DFT results

SrMn$_9$P$_5$ (P6$_3$/mmc); GGA-PBE; lattice parameter along the a axis: 6.813 Å; cell length c: 10.00 Å
Hf$_2$TiVO$_8$ (C2/m), -0.8% isotropic strain within the (001) plane; GGA-PBEsol; lattice parameter along the a axis: 9.259 Å; lattice constant b: 6.122 Å; cell length c: 4.713 Å; ρ: 7.259 g cm⁻³; average nearest-neighbour interatomic distance: 1.957 Å; minimum distance from O to its nearest neighbors: 1.908 Å
LiZrNbAg (Pmm2); GGA-PBE; lattice parameter along the a axis: 2.772 Å; lattice constant b: 4.451 Å; cell length c: 11.85 Å; ρ: 6.788 g cm⁻³; average nearest-neighbour interatomic distance: 2.692 Å; minimum distance from Li to its nearest neighbors: 2.600 Å
ordered Sn$_{0.5}$Ge$_{0.5}$ (P6$_3$mc); GGA-PBEsol; lattice parameter along the a axis: 4.311 Å; cell length c: 7.091 Å; ρ: 5.567 g cm⁻³; average nearest-neighbour interatomic distance: 2.643 Å
WMo$_5$ (P2/m), -1% axial strain in the [100] direction; GGA-PBEsol; lattice parameter along the a axis: 2.690 Å; lattice constant b: 4.453 Å; cell length c: 7.698 Å; ρ: 11.95 g cm⁻³; average nearest-neighbour interatomic distance: 2.690 Å; minimum distance from Mo to its nearest neighbors: 2.690 Å
anti-ThCr2Si2-type Er$_2$BiO$_2$, under 12 GPa; GGA-PBEsol; lattice parameter along the a axis: 3.681 Å; cell length c: 12.54 Å; ρ: 11.25 g cm⁻³; average nearest-neighbour interatomic distance: 2.378 Å; minimum distance from O to its nearest neighbors: 2.147 Å; distance from oxygen to the furthest atom in its first coordination sphere: 2.147 Å; vs experimental value: Er2BiO2 (I4/mmm) at ambient pressure: a = 3.846, c = 13.159 Å (295 K, powder X-ray diffraction)
HfSe$_2$ (P2$_1$/c); PBE+D3(BJ); lattice parameter along the a axis: 6.237 Å; lattice constant b: 6.702 Å; cell length c: 6.470 Å; ρ: 8.338 g cm⁻³; average nearest-neighbour interatomic distance: 2.666 Å; interaxial angle β in the conventional cell: 97.72 deg; vs experimental value: HfSe2 (P-3m1): density 7.46 g/cm³
Nd$_4$Mn$_2$CoGa$_{16}$ (P4/mmm); GGA-PBE; lattice parameter along the a axis: 6.162 Å; cell length c: 11.49 Å
ordered GaP$_{0.5}$As$_{0.5}$ (P3m1), +1.6% axial strain in the [0001] direction; LDA; lattice parameter along the a axis: 3.867 Å; cell length c: 19.50 Å; ρ: 4.840 g cm⁻³; average nearest-neighbour interatomic distance: 2.382 Å; minimum distance from Ga to its nearest neighbors: 2.366 Å; distance from gallium to the furthest atom in its first coordination sphere: 2.460 Å
Hf$_2$Zr$_2$C$_3$N (R3m); GGA-PBE; lattice parameter along the a axis: 3.293 Å; cell length c: 32.22 Å; ρ: 9.704 g cm⁻³; average nearest-neighbour interatomic distance: 2.298 Å; minimum distance from Zr to its nearest neighbors: 2.285 Å; distance from zirconium to the furthest atom in its first coordination sphere: 2.371 Å
GeSi$_2$O$_6$ (C222); LDA; lattice parameter along the a axis: 5.111 Å; lattice constant b: 8.985 Å; cell length c: 5.646 Å; ρ: 2.880 g cm⁻³; average nearest-neighbour interatomic distance: 1.621 Å; minimum distance from O to its nearest neighbors: 1.606 Å
SrFe$_2$PbO$_6$ (P4/mmm), under 2 GPa; LDA; lattice parameter along the a axis: 3.752 Å; cell length c: 7.502 Å; ρ: 7.901 g cm⁻³; average nearest-neighbour interatomic distance: 2.026 Å; minimum distance from Sr to its nearest neighbors: 2.637 Å; distance from strontium to the furthest atom in its first coordination sphere: 2.653 Å
TiTaO$_4$ (P-42$_1$m), -1.5% isotropic strain within the (001) plane; r²SCAN; lattice parameter along the a axis: 4.640 Å; cell length c: 6.230 Å; ρ: 7.250 g cm⁻³; average nearest-neighbour interatomic distance: 1.961 Å; minimum distance from Ti to its nearest neighbors: 1.956 Å; distance from titanium to the furthest atom in its first coordination sphere: 2.106 Å
InGaO$_3$ (R-3), under 16 GPa; GGA-PBEsol; lattice parameter along the a axis: 5.141 Å; cell length c: 13.64 Å; ρ: 7.420 g cm⁻³; average nearest-neighbour interatomic distance: 1.940 Å; minimum distance from Ga to its nearest neighbors: 1.910 Å; distance from gallium to the furthest atom in its first coordination sphere: 2.027 Å
Li$_3$SbO$_4$ (I4/mmm), +1.6% isotropic strain within the (001) plane; GGA-PBEsol; lattice parameter along the a axis: 4.204 Å; cell length c: 8.455 Å; ρ: 4.592 g cm⁻³; average nearest-neighbour interatomic distance: 2.032 Å; minimum distance from Sb to its nearest neighbors: 1.908 Å; distance from antimony to the furthest atom in its first coordination sphere: 2.102 Å
Nb4Pd3P8 (P-4m2), at 6 GPa; GGA-PBE; lattice parameter along the a axis: 3.555 Å; cell length c: 17.65 Å; ρ: 6.988 g cm⁻³; average nearest-neighbour interatomic distance: 2.488 Å; minimum distance from P to its nearest neighbors: 2.361 Å; distance from phosphorus to the furthest atom in its first coordination sphere: 2.674 Å